Simulation summary

In the lab, PbO (P4/nmm) shows a volume of 19.83 Å³/atom (295 K, diffraction). At the rev-vdW-DF2 level, tetragonal lead monoxide shows a volume of 20 Å³/atom. According to DFT (PBEsol), SnGeCSi₅ (Cm) has a density of states within about 0.4 eV of the Fermi level of 0.171 states/eV per atom and a highest zone-centre vibration of the computed cell of 715.5 cm⁻¹. At the DFT-LDA level, rutile chromium dioxide shows a density of states within about 0.2 eV of the Fermi level of 0.253 states/eV per atom, a spin polarisation near the Fermi level of 100 % and a largest spin moment on one atom of 2.190 μB. At the r2SCAN+D3(BJ) level, Se-site P (PSe) in silicon diselenide (C2/c) (1 in 24) shows a lattice constant a of 11.32 Å, a lattice constant b of 5.894 Å, a lattice constant c of 5.832 Å, a mean distance from the doped site to its 2 nearest neighbours of 2.232 Å and a change in volume per atom of -0.608 %.